[OFR2] α-manganese(II) sulfide (Fm-3m, No. 225): unit-cell edge length a = 5.086 Å; vs measured: a = 5.202 Å (rock salt, 130 K)
[HSEsol] orthorhombic AgCs2F4 (Cmce, No. 64): unit-cell edge length a = 14.060 Å, lattice constant b = 6.437 Å, lattice parameter c = 6.437 Å
[revTPSS] tetragonal Au2LaGe2 (I4/mmm, No. 139): unit-cell edge length a = 4.407 Å, lattice parameter c = 10.514 Å; vs measured: a = 4.422, c = 10.45 Å (ThCr2Si2-type tetragonal, 300 K, powder XRD)
[r2SCAN+D4] hexagonal Hg3AsS4Br (P63mc, No. 186): unit-cell edge length a = 7.487 Å, lattice parameter c = 9.382 Å; vs measured: a = 7.43, c = 9.364 Å (hexagonal)
[BEEF-vdW] monoclinic K4GeP4S12 (C2/c, No. 15): unit-cell edge length a = 12.647 Å, lattice constant b = 8.067 Å, lattice parameter c = 23.819 Å, β angle = 100.89 degrees
[HSE06+D3] Li2ZnGe (F-43m): unit-cell edge length a = 5.951 Å; vs measured: a = 6.123 Å (cubic, single crystal, 298 K, single-crystal X-ray diffraction)
[vdW-DF-cx] ThS (Fm-3m): unit-cell edge length a = 5.672 Å; vs measured: a = 5.68 Å (rock-salt)
[r²SCAN] orthorhombic Rh2Si (Pnma, No. 62): unit-cell edge length a = 5.470 Å, lattice constant b = 3.925 Å, lattice parameter c = 7.361 Å; vs measured: a = 5.41, b = 3.93, c = 7.38 Å (X-ray diffraction, on the paper's own axes)
[r2SCAN-L] NaCl-type barium selenide: unit-cell edge length a = 6.622 Å; vs measured: a = 6.6 Å
[r²SCAN] B1 calcium selenide: unit-cell edge length a = 5.932 Å; vs measured: a = 5.92 Å (cF8)
[MS2] hexagonal Y5Si3 (P63/mcm, No. 193): unit-cell edge length a = 8.438 Å, lattice parameter c = 6.351 Å; vs measured: a = 8.429, c = 6.352 Å (Mn5Si3 type)
[HSEsol] olivine ZnTm2S4: unit-cell edge length a = 13.195 Å, lattice constant b = 7.690 Å, lattice parameter c = 6.215 Å; vs measured: a = 13.308, b = 7.769, c = 6.285 Å (diffraction, on the paper's own axes)
[PBE0] paraelectric antimony sulfoiodide: unit-cell edge length a = 8.970 Å, lattice constant b = 4.088 Å, lattice parameter c = 10.711 Å; vs measured: a = 8.49, b = 4.16, c = 10.1 Å (diffraction, on the paper's own axes)
[RPBE] orthorhombic silver chromate (remark: it relaxed far from the starting structure): unit-cell edge length a = 12.989 Å, lattice constant b = 7.194 Å, lattice parameter c = 6.358 Å; vs measured: a = 10.063, b = 7.029, c = 5.54 Å (on the paper's own axes)
[PBE] tetragonal Pd2EuSi2 (I4/mmm, No. 139): unit-cell edge length a = 4.237 Å, lattice parameter c = 10.017 Å; vs measured: a = 4.16 Å (50 K)
[r2SCAN+D4] columbite cobalt niobate: unit-cell edge length a = 14.081 Å, lattice constant b = 5.708 Å, lattice parameter c = 5.022 Å; vs measured: a = 14.148, b = 5.712, c = 5.045 Å (diffraction, on the paper's own axes)
[LAK] CuAu-I-type platinum manganese: unit-cell edge length a = 2.926 Å, lattice parameter c = 3.630 Å; vs measured: a = 2.83, c = 3.665 Å (L1_0, primitive tetragonal cell)
[r²SCAN] triclinic Ag2KSbS3 (P-1, No. 2): unit-cell edge length a = 6.789 Å, lattice constant b = 9.431 Å, lattice parameter c = 10.990 Å, interaxial angle alpha = 91.05 degrees, β angle = 92.98 degrees, unit cell angle ∠(a, b) = 90.34 degrees
[OFR2] chalcopyrite cadmium silicon arsenide: unit-cell edge length a = 5.877 Å, lattice parameter c = 10.925 Å; vs measured: a = 5.884, c = 10.882 Å (chalcopyrite, 298 K)
[r2SCAN0] rock-salt lanthanum phosphide: unit-cell edge length a = 6.071 Å; vs measured: a = 6.02 Å (cubic)
[r2SCANh] scheelite strontium tungstate (I41/a, No. 88): unit-cell edge length a = 5.423 Å, lattice parameter c = 11.910 Å; vs measured: a = 5.408 Å (X-ray powder diffraction)
[B3LYP] tetragonal SnTiRh2 (I4/mmm, No. 139): unit-cell edge length a = 4.170 Å, lattice parameter c = 7.350 Å
[PBE] Ni3P (I-4): unit-cell edge length a = 8.957 Å, lattice parameter c = 4.382 Å; vs measured: a = 8.951, c = 4.386 Å (schreibersite-type tetragonal, single crystal, 298 K, single-crystal X-ray diffraction)
[r2SCANh] FeCaSi2O6 hedenbergite: unit-cell edge length a = 9.825 Å, lattice constant b = 8.993 Å, lattice parameter c = 5.235 Å, β angle = 104.58 degrees; vs measured: a = 9.845, b = 9.029, c = 5.245 Å (single crystal, 298 K, single-crystal X-ray diffraction, on the paper's own axes)
[AM05] CrB-type niobium monoboride (Cmcm, No. 63): unit-cell edge length a = 3.272 Å, lattice constant b = 8.678 Å, lattice parameter c = 3.149 Å; vs measured: a = 3.296, b = 8.722, c = 3.165 Å (polycrystal, 295 K, powder X-ray diffraction, on the paper's own axes)
[revPBE] C14 YOs2 (P63/mmc): unit-cell edge length a = 5.335 Å, lattice parameter c = 8.911 Å; vs measured: a = 5.307, c = 8.786 Å (MgZn2 type (C14))
[B3LYP] orthorhombic diantimony tetroxide (SbO2) (Pna21, No. 33): unit-cell edge length a = 5.544 Å, lattice constant b = 4.906 Å, lattice parameter c = 11.965 Å; vs measured: a = 5.436, b = 4.81, c = 11.76 Å (diffraction, on the paper's own axes)
[PBE] Tl4PbTe3 (I4/mcm): unit-cell edge length a = 8.993 Å, lattice parameter c = 13.476 Å; vs measured: a = 8.84, c = 13.06 Å (tetragonal)
[optB86b-vdW] beta-caesium sulfate: unit-cell edge length a = 8.223 Å, lattice constant b = 6.218 Å, lattice parameter c = 10.887 Å; vs measured: a = 8.239, b = 6.256, c = 10.937 Å (diffraction, on the paper's own axes)
[vdW-DF-cx] rock-salt ytterbium monosulfide (Fm-3m, No. 225): unit-cell edge length a = 5.488 Å; vs measured: a = 5.694 Å
[revPBE] KCu4AsS4 (P21) (remark: it relaxed far from the starting structure): unit-cell edge length a = 6.683 Å, lattice constant b = 6.567 Å, lattice parameter c = 10.325 Å, β angle = 105.91 degrees
[MS2] hcp rhenium (P63/mmc, No. 194): unit-cell edge length a = 2.745 Å, lattice parameter c = 4.432 Å; vs measured: a = 2.76 Å (hexagonal)